Calculated properties

With DFT (r2SCAN), we obtain for AgIn2 in Fm-3m a cell volume per atom of 24.2 Å³ per atom. Experiment gives AgIn2 (I4/mcm) a volume of 22.17 Å³/atom (diffraction). Calculations on Al$_{2}$As$_{4}$BGa in #156 with DFT (PBEsol) yield a cell volume per atom of 20.5 Å³ per atom. With PET-OMAD-S (machine-learned potential), we obtain for CaMg2Sb2 in P-3m1 (at 2 GPa) a cell volume per atom of 26.5 Å³ per atom. In the lab, CaMg2Sb2 (P-3m1) at ambient pressure shows a volume of 28.51 Å³/atom (diffraction). With BEEF-vdW, we obtain for BK$_{3}$P$_{2}$ in #15 a cell volume per atom of 30.2 Å³ per atom. Measurements on it find a volume of 29.20 Å³/atom (diffraction). Calculations on B$_{2}$BaBi$_{2}$O$_{7}$ in #155 with SevenNet-l3i5+D3(BJ) (machine-learned potential) yield a cell volume per atom of 14.6 Å³ per atom. Calculations on F$_{6}$LiRu in #149 (+2% biaxial strain in the (11-20) plane) with vdW-DF-C09 yield a cell volume per atom of 12.0 Å³ per atom. With DFT (LDA), we obtain for Au$_{2}$BaGa$_{2}$ in #139 (+1.5% uniaxial strain along [001]) a cell volume per atom of 22.0 Å³ per atom. Calculations on AgMgO$_{6}$Se$_{2}$ in #12 (-1.2% uniaxial strain along [100]) with SevenNet-l3i5 (machine-learned potential) yield a cell volume per atom of 15.7 Å³ per atom. With DFT (PBEsol), we obtain for Co$_{2}$Sb$_{2}$TaV in #115 a cell volume per atom of 16.7 Å³ per atom. Calculations on Al$_{5}$As$_{6}$In in #162 with hybrid DFT (HSE06) yield a cell volume per atom of 18.9 Å³ per atom. Calculations on LaPtSn in #187 with PET-MAD-S 1.6 (machine-learned potential) yield a cell volume per atom of 25.4 Å³ per atom. Experimentally, LaPtSn (Pnma) has a volume of 23.63 Å³/atom (diffraction). With BLYP+U, we obtain for 2-MnP$_{4}$ in #2 a cell volume per atom of 16.3 Å³ per atom. In experiments on it, the volume is 14.61 Å³/atom (diffraction). Calculations on D019 Fe$_{3}$Ga (+0.8% uniaxial strain along [0001]) with DFT (PBEsol) yield a cell volume per atom of 11.6 Å³ per atom. Experiment gives unstrained Fe3Ga (Pm-3m) a volume of 12.67 Å³/atom (diffraction). With PET-OMat-S (machine-learned potential), we obtain for CoIrMgZr in #216 a cell volume per atom of 15.7 Å³ per atom. With DFT (PBEsol), we obtain for MgSc$_{2}$Zn in #123 a cell volume per atom of 20.4 Å³ per atom. Calculations on HfAuAl in F-43m with OFR2 yield a cell volume per atom of 19.9 Å³ per atom. With DFT (LDA), we obtain for AgHSe in Aem2 a cell volume per atom of 18.5 Å³ per atom. With DFT (LDA), we obtain for vulcanite CuTe in Pmmn (+4.5% biaxial strain in the (001) plane) a cell volume per atom of 21.8 Å³ per atom. In the lab, unstrained CuTe (Pmmn) shows a volume of 22.45 Å³/atom (diffraction). With HISS, we obtain for Ti6Ni4InGa in I4/mmm a cell volume per atom of 14.6 Å³ per atom. Calculations on Ga$_{3}$Hf$_{4}$Si$_{5}$ in #8 with DFT (r2SCAN) yield a cell volume per atom of 16.8 Å³ per atom. Calculations on rhombohedral Bi$_{2}$Te$_{3}$ (-1.5% uniaxial strain along [11-20]) with HSE06+D3(BJ) yield a cell volume per atom of 32.2 Å³ per atom. In the lab, unstrained Bi2Te3 (R-3m) shows a volume of 33.87 Å³/atom (diffraction). Calculations on SiTiZn$_{2}$ in #123 with PET-OMat-S (machine-learned potential) yield a cell volume per atom of 14.4 Å³ per atom. With MACE-MPA-0 (machine-learned potential), we obtain for AuNiSbSn in #156 a cell volume per atom of 20.7 Å³ per atom. Calculations on Al$_{2}$Cs$_{2}$P$_{2}$S in #12 with DFT (PBEsol) yield a cell volume per atom of 27.1 Å³ per atom.